Computed values

compound & symmetry & method & volume [Å³ per atom] & experimental value \\
\hline
Mg$_3$FeO$_4$(OH) & P$\bar{3}$m1 & r²SCAN+rVV10 & 9.6 & - \\
CsCl-type CsI & Pm-3m & r2SCAN & 49.0 & volume = 47.62 Å³/atom (diffraction) \\